Computed values

Zn2ZrSc (No. 225) by HSE06 -> bulk modulus B0 94 GPa
NbTiN2 (No. 25) by r2SCAN+SOC -> V/N 10 Å³ per atom
TiNb3CN2 (No. 44) by PET-MAD-S 1.6 (machine-learned potential) -> lowest optical phonon frequency at Γ (imaginary shown as negative) 146.7 1/cm
InZn3AgSe5 (No. 1) by MACE-MPA-0 (machine-learned potential) (remark: without LO-TO splitting) -> maximum zone-center phonon frequency (no LO-TO splitting) 220 1/cm
ZnBaTe2O7 (No. 40), under 5 GPa pressure by PBEsol -> lowest optical phonon frequency at Γ (imaginary shown as negative) 61.67 1/cm, average electronic part of the relative permittivity 4.570, static refractive index n(0) averaged over directions 2.138
Ru2HfB2 (No. 139) by HISS+SOC -> calculated band gap Eg 0.0 eV
cubic perovskite BaMoO3 (Pm-3m), -1% uniaxial strain along [111] by HSE12s+SOC -> lowest optical phonon frequency at Γ (imaginary shown as negative) 147.1 1/cm
Mo4HfTa (No. 164) by GAM -> heat of formation 0.0 eV atom⁻¹
ZnCuBa2 (No. 160) by rev-vdW-DF2 -> average DOS within approximately ±0.2 eV of the Fermi level 0.862 states/eV per atom, ⟨vF⟩ 3.817 10⁵ m/s
TaNi (P4/nmm), +0.75% biaxial strain in the (001) plane by r2SCAN -> V/N 14 Å³ per atom
In2Mn3VC2 (No. 156) by PET-OMat-S (machine-learned potential) -> polycrystalline shear modulus in the Voigt-Reuss-Hill approximation 80.35 GPa, Hill Young's modulus EH 197.6 GPa, elastic stiffness c11 239.7 GPa, elastic stiffness c12 71.46 GPa, elastic stiffness c13 63.94 GPa, elastic stiffness c33 219.7 GPa
Y2Ni4Ge2SbAs (Amm2) by PBEsol -> V/N 16 Å³ per atom
Ga5P2As2Sb (No. 119), using the In5P2As2Sb cell parameters by HSE06 -> calculated band gap Eg 0.0 eV
PdWTi2 (No. 71) by r2SCAN -> calculated band gap Eg 0.0 eV
Sn2Ge3Se6 (No. 5) by r2SCAN -> V/N 25 Å³ per atom
beta-silicon nitride (No. 176), (0001) in-plane biaxial strain of +0.5% by GFN1-xTB (tight binding) -> V/N 11 Å³ per atom; vs experiment: unstrained Si3N4 (P63/m): volume 10.39 Å³/atom (200 K, diffraction)